First-principles data

Experiment gives BaSrTi2O6 (alloy, Pm-3m) a smallest direct gap of 3.96 eV (film, optical transmittance). PBEsol+SOC gives BaSrTi2O6 in R3m a theoretical minimum vertical band gap of 2.118 eV.

MACE-MPA-0 (machine-learned potential) gives GeTaCSn in P3m1 (remark: without LO-TO splitting) a maximum zone-center phonon frequency (no LO-TO splitting) of 609 1/cm.